FeMn$_3$Sc$_2$ [Cmcm] was studied in r²SCAN, where its mean atomic volume equals 16.0 Å^3/atom.
Experiment gives InPS4 (I-4) a volume of 23.87 Å³/atom (diffraction). InPS$_4$ [I-4] was studied in r²SCAN+rVV10, where its mean atomic volume equals 24.1 Å^3/atom.
Within PBE, FePCl8 [F-43m] is found to have a mean atomic volume of 36.2 Å^3/atom.
Within r²SCAN, Al$_6$LuGd [Fm-3m] is found to have a mean atomic volume of 18.6 Å^3/atom.
SiNH$_7$ [Cm] was studied in r²SCAN+rVV10, where its mean atomic volume equals 11.3 Å^3/atom.
Within r²SCANh, AgAuO2 [P21/c] is found to have a mean atomic volume of 14.4 Å^3/atom.
BiHgS2Cl [P21/m] was studied in vdW-DF3-opt2, where its mean atomic volume equals 25.8 Å^3/atom.
Within r²SCAN, IrScS$_3$ [R-3] is found to have a mean atomic volume of 18.6 Å^3/atom.
LaCaF$_5$ [P2$_1$2$_1$2$_1$] (non-spin-polarized) was studied in r²SCAN, where its mean atomic volume equals 14.4 Å^3/atom.
Au$_3$Sr$_4$Ba$_8$ [P-3m1] was studied in r²SCAN, where its mean atomic volume equals 54.5 Å^3/atom.
Within HSEsol, Mg2ZnP2 [P21/c] is found to have a mean atomic volume of 18.0 Å^3/atom.
tetragonal CeFeRh6 [P4/mmm] was studied in r²SCAN, where its mean atomic volume equals 15.0 Å^3/atom.
Ba$_3$Tl$_4$O$_5$ [R3m] was studied in r²SCAN+rVV10, where its mean atomic volume equals 21.7 Å^3/atom.
SrPuO4 [C2/m] was studied in r²SCAN, where its mean atomic volume equals 13.6 Å^3/atom.
BaLi$_3$Na [Cm] was studied in r²SCAN, where its mean atomic volume equals 34.0 Å^3/atom.
Measurements on KSnSb (P63mc) find a volume of 35.89 Å³/atom (diffraction). Within r²SCAN, KSnSb [P63mc] is found to have a mean atomic volume of 36.8 Å^3/atom.